Simulation summary

Formula & Symmetry & expt. & Functional & r2SCAN volume at 300 K including vibrational effects [Å^3/atom] \\
\hline
orthorhombic AlWO4 & Immm & AlWO4 (C2/m): volume 9.78 Å³/atom (diffraction) & r2SCAN, at 300 K with vibrations & 10.03 \\